Calculations on ordered Zr0.5Ti0.5Ge [Pmma] with GGA-PBEsol yield an average volume per atom of 17 Å3/atom. With GGA-PBEsol, we obtain for TaPd5 [C2/m] an average volume per atom of 15 Å3/atom. With r2SCAN+D3(BJ)-ATM, we obtain for Pd4Ag2AlGa [Pmmm] (1:1 superlattice) an average volume per atom of 15 Å3/atom. Calculations on BaSrOTe [P4/nmm] (1 + 1 superlattice) with MACE-MPA-0+D3(BJ) (machine-learned potential) yield an average volume per atom of 29 Å3/atom. With DFT-LDA, we obtain for InBiTe2 [R-3m] an average volume per atom of 31 Å3/atom. Calculations on ZrMnGeC [P-6m2] with r²SCAN (remark: doubtful) yield an average volume per atom of 14 Å3/atom. With GGA-PBEsol, we obtain for MgZr2 [R-3m] an average volume per atom of 23 Å3/atom. Calculations on T-yttrium orthoniobate with SevenNet-0 (machine-learned potential) yield an average volume per atom of 13 Å3/atom. Measurements on YNbO4 (C2/c) find a volume of 12.36 Å³/atom (diffraction). With LAK, we obtain for LaPt4 [I4/mmm] an average volume per atom of 20 Å3/atom. Calculations on BaZnO2 (barium zinc oxide) [R-3m] with PBEsol+D3(BJ) yield an average volume per atom of 21 Å3/atom. Experiment gives BaZnO2 (P3121) a volume of 16.84 Å³/atom (diffraction). Calculations on Hg3S2Se [Cc] with r²SCAN yield an average volume per atom of 27 Å3/atom. Calculations on ScTiGa [P4/nmm] with PET-OMat-S (machine-learned potential) yield an average volume per atom of 19 Å3/atom. With SevenNet-l3i5 (machine-learned potential), we obtain for CoIr2PdGe4 [Pm] an average volume per atom of 15 Å3/atom. With DFT-LDA, we obtain for TaCo2Al [Fm-3m] (remark: doubtful) an average volume per atom of 12 Å3/atom. Calculations on TiS2 (titanium disulphide) [P6_3/mmc] with rev-vdW-DF2 yield an average volume per atom of 19 Å3/atom. Experimentally, TiS2 (C2/m) has a volume of 39.12 Å³/atom (diffraction). With r²SCAN, we obtain for RhSi (rhodium monosilicide) [Pnma] an average volume per atom of 14 Å3/atom. In the lab, RhSi (P21/c) shows a volume of 13.04 Å³/atom (diffraction). Calculations on BiSeCl (bismuth selenide chloride) [P6_3mc] with r2SCAN+D3(BJ) yield an average volume per atom of 30 Å3/atom. With r²SCAN, we obtain for AgCu [R-3m] an average volume per atom of 15 Å3/atom. Calculations on Ba2OTe [P4/nmm] with r²SCAN yield an average volume per atom of 32 Å3/atom. As measured, Ba2OTe (P4/nmm) has a volume of 31.49 Å³/atom (200 K, diffraction). With MACE-MPA-0 (machine-learned potential), we obtain for Ag [Im-3m] an average volume per atom of 18 Å3/atom. Experimentally, Ag (Fm-3m) has a volume of 17.06 Å³/atom (diffraction). Calculations on AuSF [C2/m] with DFT-LDA yield an average volume per atom of 17 Å3/atom. Calculations on MgAl2Se2S2 [P-4] (2:2 superlattice) with PET-OMAD-S (machine-learned potential) yield an average volume per atom of 23 Å3/atom. With DFT-LDA, we obtain for CuIrAl10 [Pmmm] (1 + 1 superlattice) an average volume per atom of 15 Å3/atom. Calculations on RbAgC2 [P4_2/mmc] with r²SCAN yield an average volume per atom of 27 Å3/atom.